First-principles data

r2SCAN on r2SCAN+rVV10 geometries predicts that an F atom (in F3Si; bonded to Si, and to Ru of the surface) of reacted SiF4 (split into F3Si (on Ru) and F (on Al and Ru)) on clean RuAl(110) slab (areal coverage of 1.00 per square nanometer) (remark: other products may be lower) has a Q_Bader of F (ground state) of -0.84 e, a Q_Bader of F (final state, incl. core-hole charge) of -0.08 e and an increase in the adsorbate's Bader electron population with the core hole (an overestimate of the charge transfer) of 0.60. LDA predicts that the perovskite compound PbTiO3 ((001) film at +1% biaxial strain, space group Amm2, pseudocubic axes a ≤ b, single domain at 0 K and fixed strain) (remark: the same calculation in r2SCAN+rVV10 missed its lab check; the cell is polar, so this may be a frozen ferroelectric's response) has a minimum principal static relative permittivity of 36.0, an intermediate principal value of the static permittivity tensor of 265 and a static relative permittivity ε_r (maximum principal value) of 467. HSE06+rVV10 on r2SCAN+rVV10 geometries predicts that one Co atom on free-standing monolayer GaS with one S vacancy in the upper face (where it lands from above, in a periodic sheet of 63 atoms) has an ε_HOMO relative to E_vac on the atom's side of -6.25 eV and an energy of the lowest unoccupied state referenced to the atom-side vacuum level of -3.79 eV. HSE06-D3(BJ)//r2SCAN+rVV10 with a ωB97M-V cluster correction predicts that the etch step (*Si)3Si• + CF4(g) → (*Si)3SiF + CF3(g) (the dangling bond taking F from CF4) on (111)-oriented silicon in which every top surface atom carries one H atom (simulation box with 1.15 nm² in-plane area) (remark: r2SCAN+rVV10 missed its lab check on barriers; semilocal DFT tends to lower or remove radicals' barriers) has an E_act (adsorbed reactants → TS) of 1.63 eV, a transition-state energy relative to the separated reactants of 1.52 eV, an energy barrier for the back reaction from the adsorbed product complex of 1.87 eV and a largest forward energy span between any two states of the reaction profile, including desorption of 1.63 eV. GGA-PBEsol gives wurtzite-type AlN with magnesium substituted on 8.33% and titanium on 8.33% of the cation sites ((0001) film, ε_xx = ε_yy = -1%, single SQS cell (Al40Mg4Ti4N48)) (remark: not checked against measurements) a static dielectric constant in the c-plane, strain-clamped of 8.98 and a clamped static relative permittivity along the c axis of 11.39. PBE0-D3(BJ)//ωB97X-D3(BJ) predicts that dissociative ionization of gaseous RuH2F2 into RuHF2 + H⁺ + 2 e⁻ by electron impact (remark: not checked against measurements) has a thermochemical threshold E_th(0 K) of 15.96 eV. r2SCAN ΔSCF on HSE06+D3(BJ) geometries gives an Al atom (bonded to 4 O at 1.71 to 1.93 Å; 2.0 Å into the amorphous Al2O3 from the interface) in a stack of Al2O3 (amorphous) on (001) SnO (remark: atoms' shifts narrowly missed their lab check; one small model of the interface; the frozen core made Al's shifts 12% off in test molecules) an aluminum 2p binding energy minus its average over the interior of the amorphous Al2O3 layer of -0.73 eV. r²SCAN predicts that orthorhombic scandium platinum silicide (ScPt2Si) [Cmcm] (r²SCAN geometry, a < c < b setting) has a resistivity–mean free path product for transport along a, constant-λ approximation of 13.2 ×10⁻¹⁶ Ω m², a resistivity–mean free path product for transport along b, constant-λ approximation of 33.8 ×10⁻¹⁶ Ω m², a product of bulk resistivity and electron mean free path for current along c, with constant mean free path of 34.4 ×10⁻¹⁶ Ω m² and a resistivity-mean free path product ρλ in the constant-λ approximation (from the orientationally averaged conductivity) of 22.3 ×10⁻¹⁶ Ω m². r²SCAN gives an O atom (bonded to 2 In and 1 Zn at 1.97 to 2.10 Å) in amorphous InGaZnO4 of low density (5.24 g/cm³) (defect-free, quenched sample 4) (remark: such values missed their lab check; a learned potential made the glass; the sign means little, as η is near 1) a ¹⁷O quadrupolar coupling constant C_Q of 4.79 MHz and a quadrupolar asymmetry parameter η_Q of 0.97. optB88-vdW//r2SCAN+rVV10 predicts that the reaction O-H* + HfCp(NMe2)3 → O-Hf(C5H5)(NMe2)2* + HNMe2 (HfCp(NMe2)3 = (cyclopentadienyl)tris(dimethylamido)hafnium) at a full inhibitor layer of trichloro(propyl)silane (bound by Si(nPr)Cl3 + H* → SiC3H7Cl2* + HCl; 2.5 per nm²), less one molecule per cell, on amorphous HfO2 surface with an OH density of 6.7 nm⁻² (1.19 nm² of surface per supercell) (remark: not checked against measurements; a surface atom is drawn up, over an unknown barrier; one patch of a glass that a learned potential made) has a final-state energy with products adsorbed, relative to reactants at infinite separation of -1.01 eV and an overall reaction energy, separated reactants to separated products of -0.43 eV. r2SCAN+rVV10 predicts that the nonpolar orthorhombic Pbcn polymorph of ZrO2 at cation fractions of 12.5% Sc and 12.5% Nb (fully relaxed, single Zr24Sc4Nb4O64 SQS) has a unit-cell volume per cation site of 36.32 Å3. HSE06 on r2SCAN geometries predicts that an O atom (bonded to 3 In at 2.09 to 2.25 Å) in amorphous In2O3 (defect-free, quenched sample 1) (remark: such values missed their lab check; a learned potential made the glass) has a ¹⁷O quadrupolar coupling constant C_Q of 5.24 MHz. rev-vdW-DF2 gives conversion of adsorbed cyclo[CCCHCHCCCHCH] to adsorbed CHCHCCCHCHCC on IrAl(110) terminated by both Al and Ir a C–C distance at the transition state (breaking bond) of 1.98 Å, a ν‡ (magnitude of the imaginary frequency, fixed slab) of 421 cm⁻¹, a net atomic Bader charges summed over the adsorbate in the transition state of -1.40 e and an E_ZPE(TS) − E_ZPE(IS) of -0.07 eV. LAK + Boltzmann transport with a constant mean free path gives MgZn2-type Ru2Zr (structure optimized with r2SCAN) (remark: not checked against measurements) a Δρ_⊥/ρ_0 (orbital, averaged over three axes, Bλ = 100 T·nm) of 3.8 %, a Δρ_⊥/ρ_0 (orbital, averaged over three axes, Bλ = 1000 T·nm) of 74 %, a three-axis-averaged longitudinal orbital magnetoresistance at Bλ = 100 T·nm of 1.9 % and a three-axis-averaged longitudinal orbital magnetoresistance at Bλ = 1000 T·nm of 25 %. HSE predicts that P on O's site in alpha-quartz SiO2 [P3221] (net spin 1 μB at charge 0 and 0 μB at charge -1) (remark: such energies were too low in their lab check) has an E_em^vert (e⁻ capture, initial q = 0) of 1.91 eV, a vertical excitation energy from the defect level to the CBM, initial charge state -1 of 3.91 eV, a classical (Franck-Condon) emission energy for radiative hole capture at charge -1 of 3.91 eV and a vertical photoionization energy for hole emission from charge state 0 of 5.92 eV. PBE0-D3(BJ)//ωB97X-D3(BJ) predicts that the reaction AsHCl2(g) + e⁻ → AsCl2⁻(g) + H(g) (remark: not checked against measurements; a ground state's spin is unsure) has a thermochemical threshold E_th(0 K) of 0.99 eV. rev-vdW-DF2//r2SCAN+rVV10 gives Hf(NMe2)4 adsorbed on AlN(0001), with NH2 on three in four of the top Al atoms and NH3 on the rest (molecularly adsorbed at 1.00 per nm²) (remark: not checked against measurements; the slab has an unscreened polarization field) an E_ad (negative values indicate attraction to the surface) of -0.64 eV. r²SCAN gives an O atom (bonded to 2 In and 1 Ga; 3.71 Å from the defect) at interstitial H (charge +1; as a hydroxyl; nearest metals Zn at 2.3 Å, Zn at 2.3 Å, In at 2.6 Å, Ga at 2.8 Å and In at 3.0 Å) in amorphous In-Ga-Zn oxide (In:Ga:Zn = 2:1:1) (remark: such values missed their lab check; a learned potential made the glass) a ¹⁷O quadrupolar coupling constant C_Q of 4.91 MHz and a quadrupolar asymmetry parameter η_Q of 0.23. r²SCAN predicts that LiRh2Si2 [P4/mbm] has a unit-cell parameter a of 6.989 Å and a lattice constant c of 2.738 Å. Experiment gives it a = 6.981, c = 2.746 Å (X-ray diffraction). r2SCAN+rVV10 gives N2H4 adsorbed on Si0.5Ge0.5(100), with OH on each dimer's Si and H on its Ge, on alternate sides of the row (coverage 0.82 per nm², intact) (remark: one random arrangement of the alloy) a sum of the net atomic Bader charges over the adsorbate of 0.06 e and a VL shift upon adsorption of 0.23 eV. RPBE//rev-vdW-DF2 predicts that Cl transfer from ScCp2Cl* to Al(CH3)3* to form ScCp2* and Al(CH3)3Cl* on Al/Sc-terminated Al3Sc(111) (remark: this method puts whole depositions too far uphill; an adsorbate has partly split) has an energy of reaction with all species adsorbed separately of 0.72 eV. transition-state theory on ωB97M(2)//PBE0-D3(BJ) gives the gas-phase reaction BCl2(NHEt) → BCl2(NH2) + C2H4 (remark: not checked against measurements) a common logarithm of the unimolecular rate coefficient in the high-pressure limit (s⁻¹), 200 °C of -25.3, a common logarithm of the unimolecular rate coefficient in the high-pressure limit (s⁻¹), 300 °C of -18.4 and a common logarithm of the unimolecular rate coefficient in the high-pressure limit (s⁻¹), 400 °C of -13.6. B2GP-PLYP-D3(BJ)//ωB97X-D3(BJ) predicts that gaseous RhCp(thf) (name: (cyclopentadienyl)(tetrahydrofuran)rhodium) (remark: not checked against measurements) has a vertical IE of 5.89 eV and an adiabatic ionization energy (AIE) of 5.37 eV. B2GP-PLYP-D3(BJ)//ωB97X-D3(BJ) gives the gas-phase ion-pair formation e⁻ + SiH3(OiPr) → SiH3⁻ + OiPr⁺ (rearranged) + e⁻ (remark: not checked against measurements) a thermochemical threshold E_th(0 K) of 9.11 eV.